Task: estimate the MACE-MPA-0 (machine-learned potential) result for orthorhombic Ag2SiS3 in Cmc21, No. 36.
Answer: shear modulus (Hill average) 13.25 GPa, Young's modulus (Hill average) 36.54 GPa, highest zone-centre vibration of the computed cell 540.6 cm⁻¹, Poisson's ratio (Hill average) 0.378, longitudinal speed of sound in a polycrystal 3.986 km/s and transverse speed of sound in a polycrystal 1.763 km/s

Task: estimate the PET-MAD-S 1.6+D3(BJ) (machine-learned potential) result for monoclinic In3Ga2Sb5 in Cm, No. 8.
Answer: volume 32 Å³/atom

Q: What does hybrid DFT (HSE06) give for monoclinic Rb4HClBr2 in P2/m, No. 10 (on the lattice of K4HClBr2)?
A: The mean distance to the nearest neighbour is 3.111 Å and the mean distance from the Rb site to its 6 nearest neighbours is 3.202 Å.

Q: What does DFT (PBEsol) give for monoclinic Cu2Ga4As2Se3S in C2, No. 5?
A: The shear modulus (Hill average) is 34.56 GPa, the Young's modulus (Hill average) is 89.35 GPa, the highest zone-centre vibration of the computed cell is 317.1 cm⁻¹, the energy of mixing from CuGa2AsSe2 and CuGa2AsS2 in the I-4m2 structure is 0.194 meV/atom, the Poisson's ratio (Hill average) is 0.293 and the longitudinal speed of sound in a polycrystal is 4.696 km/s.

Task: estimate the MACE-MPA-0 (machine-learned potential) result for monoclinic Pt8SnGe in C2/m, No. 12 (remark: without LO-TO splitting).
Answer: highest zone-center phonon frequency 226 cm-1

Q: What does DFT (r2SCAN) give for tetragonal MgCd2Ir2Ag in I4mm, No. 107?
A: The volume is 17 Å³/atom.

Q: What does WC give for tetragonal BaAuGe3 in I4mm, No. 107?
A: The density of states within about 0.4 eV of the Fermi level is 0.272 states/eV per atom.

Task: estimate the DFT (LDA) result for D019 Fe3Sn in P63/mmc, No. 194 (+2.4% biaxial strain in the (0001) plane).
Answer: volume 13 Å³/atom
Experimentally, unstrained Fe3Sn (P63/mmc) has a volume of 13.98 Å³/atom (diffraction).

Task: estimate the hybrid DFT (HSE06) result for rhombohedral CdZn3Se3Te in R3m, No. 160.
Answer: formation energy -0.8 eV/atom

Q: What does SevenNet-0 (machine-learned potential) give for orthorhombic Ta3Ru4Al in Cmmm, No. 65?
A: The volume is 15 Å³/atom.

Task: estimate the r²SCAN+D3(BJ) result for monoclinic TaPdTe3S in Cm, No. 8 (on the lattice of PtPdTe3S) (remark: without LO-TO splitting).
Answer: highest zone-center phonon frequency 282 cm-1

Q: What does DFT (LDA) give for orthorhombic HfTaNbC2 in Imm2, No. 44 (+2% biaxial strain in the (001) plane, other dimensions held)?
A: The density of states within about 0.2 eV of the Fermi level is 0.331 states/eV per atom.